DD-RSH-CAM run on wurtzite BeS (space group P6₃mc), +2% biaxial strain in the (0001) plane, other dimensions held finished: computed E_gap = 5.5 eV [experiment: unstrained BeS (F-43m): band gap 5.5 eV]
HSE06 run on Ag3SO4F (space group P-43m), at 8 GPa finished: computed E_gap = 2.6 eV
HISS run on monoclinic CsKPdICl₃ (space group Pm) finished: computed E_gap = 2.9 eV
HSE06 run on tetragonal Mg₂AgGaSe₄ (space group I4̄2m) finished: computed E_gap = 2.5 eV
PBEsol run on hexagonal RbBrF₂ (space group P6₃/mmc), +0.75% shear strain between [0001] and [1-100] finished: computed E_gap = 2.8 eV
BEEF-vdW run on orthorhombic Cu₂CdSnS₂Te₂ (space group Fmm2) finished: computed E_gap = 0.0 eV
HSE06 run on ottemannite Sn₂S₃, -0.5% biaxial strain in the (001) plane finished: computed E_gap = 1.2 eV [experiment: unstrained Sn2S3 (Pnma): band gap 1.14 eV (powder, optical measurement)]
r2SCAN run on L10 MnRh finished: computed E_gap = 0.0 eV
LC-ωPBE run on trigonal Ba₂CaSe₃ (space group P3̄m1) finished: computed E_gap = 7.6 eV
HSE06 run on cubic Ba₂AlTaO₆ (space group Fm3̄m), at 4 GPa finished: computed E_gap = 5.2 eV
PBEsol run on monoclinic WP₂ (space group C2/m), -1.5% uniaxial strain along [100] finished: computed E_gap = 0.0 eV [experiment: unstrained WP2 (Cmc21): band gap 0 eV (a metal, no gap)]
PBEsol run on InAlAsP (space group P-4m2) finished: computed E_gap = 0.9 eV
OFR2 run on full-Heusler MnCo₂Ge, +0.8% uniaxial strain along [111] finished: computed E_gap = 0.0 eV [experiment: unstrained MnCo2Ge (L21 Heusler, Fm-3m): band gap 0 eV (metallic, no gap)]
LDA run on Rb2YSbTe4 (space group P2/m), on the lattice of K2YSbTe4 finished: computed E_gap = 1.2 eV
TPSSh run on Tl2ZnGeS4 (space group I-42m) finished: computed E_gap = 1.3 eV
evGW0@r²SCAN run on BSe (space group P-3m1), on the lattice of BS finished: computed E_gap = 2.9 eV
r2SCAN run on trigonal LaYO₃ (space group P3m1), 3 + 3 superlattice finished: computed E_gap = 4.3 eV
HISS run on monoclinic NiAl₂ (space group P2₁/m) finished: computed E_gap = 0.0 eV
MN12-SX run on rhombohedral CuSiAsTe (space group R3m) finished: computed E_gap = 0.0 eV
PBEsol run on CdAl4As4S (space group R3m), -1% biaxial strain in the (10-10) plane finished: computed E_gap = 1.4 eV
PBEsol+DMFT run on tetragonal CoPt₄Zn (space group P4/mmm) finished: computed E_gap = 0.0 eV
MS0 run on rhombohedral Cr₃N₂ (space group R3̄m) finished: computed E_gap = 0.0 eV
HSE06 run on orthorhombic SrPb₂SiCl₂ (space group Immm) finished: computed E_gap = 0.0 eV
PBEsol run on rhombohedral Al₂O₃ (space group R3m) finished: computed E_gap = 4.0 eV [experiment: Al2O3 (phase not stated): band gap 8.8 eV (direct)]
DD-RSH-CAM run on tetragonal Sr₂IrH₅ (space group I4mm), +2.4% uniaxial strain along [001] finished: computed E_gap = 1.6 eV
GW (G0W0@HSE06) run on Sn2Si3Ge3 (space group Cm) finished: computed E_gap = 0.8 eV
MS2 run on cubic Ta₃Ga (space group Pm3̄n) finished: computed E_gap = 0.0 eV
optB88-vdW run on Ca2LaNbO6 (space group R3), at 4 GPa finished: computed E_gap = 3.7 eV
PBEsol run on tetragonal Cd₄HgSeTe₄ (space group I4̄m2) finished: computed E_gap = 0.2 eV
HISS run on tetragonal MgAl₃ (space group I4/mmm), on the lattice of VAl3 finished: computed E_gap = 0.0 eV
r²SCANh run on orthorhombic MgSiN₂ (space group Pna2₁) finished: computed E_gap = 5.5 eV [experiment: band gap 5.6 eV (wurtzite-type superstructure, orthorhombic, powder, X-ray absorption and emission spectroscopy)]
r2SCAN run on orthorhombic BeZn₄SeTe₄ (space group Imm2), +1.5% biaxial strain in the (100) plane finished: computed E_gap = 1.7 eV